Calculated properties

Br1 Cd1 S2 Sb1 (C2/m)
functional: DFT (r2SCAN)
crystal density: 4.980 g/cm3
average nearest-neighbor distance ⟨dNN⟩: 2.605 Å
lattice constant a: 13.06 Å
length of lattice vector b: 3.943 Å
c: 9.799 Å
β (conventional cell): 91.60 °
measured: a = 12.938 Å (293.15 K, X-ray diffraction, on the paper's own axes)

In2GaBN4 (P3m1)
functional: DFT (PBEsol)
crystal density: 6.329 g/cm3
average nearest-neighbor distance ⟨dNN⟩: 1.847 Å
lattice constant a: 3.222 Å
c: 10.69 Å
⟨d⟩ from the B site to its 4 NNs: 1.815 Å

O8 Si1 Sn1 Zr2 (Pmmm)
functional: DFT (r2SCAN)
crystal density: 5.499 g/cm3
average nearest-neighbor distance ⟨dNN⟩: 1.961 Å
lattice constant a: 3.110 Å
length of lattice vector b: 6.578 Å
c: 6.748 Å
⟨d⟩ from the Zr site to its 6 NNs: 2.094 Å

In5 N7 Y2 (R-3m)
functional: DFT (PBEsol)
crystal density: 7.725 g/cm3
average nearest-neighbor distance ⟨dNN⟩: 2.353 Å
lattice constant a: 3.358 Å
c: 56.11 Å
⟨d⟩ from the In site to its 6 NNs: 2.351 Å

H-LaBO3 (P21/m)
functional: DFT (PBE)
crystal density: 5.009 g/cm3
average nearest-neighbor distance ⟨dNN⟩: 1.587 Å
lattice constant a: 4.189 Å
length of lattice vector b: 5.129 Å
c: 6.429 Å
β (conventional cell): 108.4 °
measured: density 5.12 g/cm³ (high-temperature monoclinic, X-ray density), a = 6.348, b = 5.084, c = 4.186 Å (diffraction, on the paper's own axes)

O5 Pb1 W1 (Pm)
functional: DFT (r2SCAN)
crystal density: 8.073 g/cm3
average nearest-neighbor distance ⟨dNN⟩: 1.920 Å
lattice constant a: 6.591 Å
length of lattice vector b: 3.763 Å
c: 7.813 Å
β (conventional cell): 90.85 °

Ag1 Cs2 F6 Rb1 (Fm-3m)
functional: DFT (r2SCAN)
crystal density: 4.599 g/cm3
average nearest-neighbor distance ⟨dNN⟩: 2.386 Å
lattice constant a: 9.389 Å
⟨d⟩ from the Rb site to its 6 NNs: 2.610 Å

Fe1 Hf2 K1 O6 (Amm2)
functional: DFT (PBE)
crystal density: 6.486 g/cm3
average nearest-neighbor distance ⟨dNN⟩: 2.077 Å
lattice constant a: 8.166 Å
length of lattice vector b: 5.696 Å
c: 6.032 Å
⟨d⟩ from the Fe site to its 11 NNs: 2.698 Å

CdIn2Se4 (Aem2)
functional: DFT (PBE)
crystal density: 5.130 g/cm3
average nearest-neighbor distance ⟨dNN⟩: 2.624 Å
lattice constant a: 8.501 Å
length of lattice vector b: 8.476 Å
c: 11.82 Å
measured: CdIn2Se4 (tetragonal pseudocubic, P-42m): density 5.54 g/cm³

Ga3NSb2 (P3m1)
functional: DFT (PBE)
crystal density: 5.431 g/cm3
average nearest-neighbor distance ⟨dNN⟩: 2.340 Å
lattice constant a: 4.043 Å
c: 10.08 Å
⟨d⟩ from the N site to its 4 NNs: 2.267 Å

C4 Sn3 Zr1 (P-43m), +1.5% uniaxial strain along [001]
functional: DFT (PBEsol)
crystal density: 6.375 g/cm3
average nearest-neighbor distance ⟨dNN⟩: 2.185 Å
d_min(C–first shell): 2.181 Å
distance from carbon to the furthest atom in its first coordination sphere: 2.194 Å
average strain perpendicular to the loading direction: -0.532 %

Hf1 O6 Si1 Sn1 (P2)
functional: DFT (LDA)
crystal density: 3.973 g/cm3
average nearest-neighbor distance ⟨dNN⟩: 1.750 Å
lattice constant a: 5.547 Å
length of lattice vector b: 6.273 Å
c: 5.673 Å
β (conventional cell): 116.9 °

copper(II) metaarsenite (P42/mbc)
functional: DFT (PBEsol)
crystal density: 4.432 g/cm3
average nearest-neighbor distance ⟨dNN⟩: 1.828 Å
lattice constant a: 8.639 Å
c: 5.570 Å
⟨d⟩ from the Cu site to its 6 NNs: 2.116 Å
measured: density 4.49 g/cm³ (trippkeite, single crystal), a = 8.592, c = 5.573 Å (trippkeite)

tetragonal magnesium dihydride
functional: DFT (PBEsol)
crystal density: 1.456 g/cm3
average nearest-neighbor distance ⟨dNN⟩: 1.925 Å
lattice constant a: 4.469 Å
c: 3.005 Å
⟨d⟩ from the H site to its 3 NNs: 1.938 Å
measured: density 1.45 g/cm³, a = 4.517, c = 3.022 Å (rutile, tetragonal, 300 K, synchrotron powder XRD)

matlockite-type SrFCl
functional: DFT (r2SCAN)
crystal density: 3.966 g/cm3
average nearest-neighbor distance ⟨dNN⟩: 2.698 Å
lattice constant a: 4.128 Å
c: 6.981 Å
⟨d⟩ from the Sr site to its 4 NNs: 2.495 Å
measured: a = 4.126, c = 6.958 Å

lead metastannate (P4mm)
functional: DFT (PBEsol)
crystal density: 9.095 g/cm3
average nearest-neighbor distance ⟨dNN⟩: 2.132 Å
lattice constant a: 4.069 Å
⟨d⟩ from the Sn site to its 5 NNs: 2.040 Å
measured: PbSnO3 (phase not stated): density 8.1 g/cm³

ordered CdSe0.5Te0.5 (P-6m2)
functional: DFT (PBE)
crystal density: 6.729 g/cm3
average nearest-neighbor distance ⟨dNN⟩: 2.960 Å
lattice constant a: 4.204 Å
c: 6.955 Å
⟨d⟩ from the Cd site to its 7 NNs: 3.030 Å

Fe2 Ni1 (Fm-3m)
functional: DFT (PBEsol)
crystal density: 7.208 g/cm3
average nearest-neighbor distance ⟨dNN⟩: 2.336 Å
lattice constant a: 5.395 Å
⟨d⟩ from the Fe site to its 4 NNs: 2.336 Å

Ba2 O1 S1 (P3m1)
functional: DFT (PBE)
crystal density: 3.826 g/cm3
average nearest-neighbor distance ⟨dNN⟩: 2.711 Å
lattice constant a: 4.622 Å
c: 7.570 Å
⟨d⟩ from the S site to its 4 NNs: 2.969 Å

Be1 Hg1 Te3 Zn1 (Cm)
functional: DFT (r2SCAN)
crystal density: 6.405 g/cm3
average nearest-neighbor distance ⟨dNN⟩: 2.552 Å
lattice constant a: 14.29 Å
length of lattice vector b: 4.290 Å
c: 6.162 Å
β (conventional cell): 115.5 °

Al1 As1 In1 N1 (P3m1)
functional: DFT (PBE)
crystal density: 4.939 g/cm3
average nearest-neighbor distance ⟨dNN⟩: 2.118 Å
lattice constant a: 3.805 Å
c: 6.187 Å
avg. 1NN shell distance (Al site): 1.884 Å

Nb1 O6 Sr2 Zr1 (P4/mmm)
functional: DFT (PBEsol)
crystal density: 5.611 g/cm3
average nearest-neighbor distance ⟨dNN⟩: 2.187 Å
lattice constant a: 4.069 Å
c: 8.141 Å
⟨d⟩ from the Zr site to its 6 NNs: 2.049 Å

Cd1 Mg1 O4 Pb2 (P4mm)
functional: rev-vdW-DF2
crystal density: 7.212 g/cm3
average nearest-neighbor distance ⟨dNN⟩: 2.190 Å
lattice constant a: 4.108 Å
c: 8.393 Å
⟨d⟩ from the Pb site to its 4 NNs: 2.366 Å

Hg3S2Se (P-3m1)
functional: DFT (PBEsol)
crystal density: 9.717 g/cm3
average nearest-neighbor distance ⟨dNN⟩: 2.754 Å
lattice constant a: 3.910 Å
c: 9.617 Å
⟨d⟩ from the Hg site to its 6 NNs: 2.769 Å